La10Ga5Br4 (I4/mcm): calculated and measured properties

### Volume
| source | value | notes |
|---|---|---|
| r2SCAN+rVV10 | 28.54 Å³/atom | calculated |
| lab | 28.77 Å³/atom | diffraction |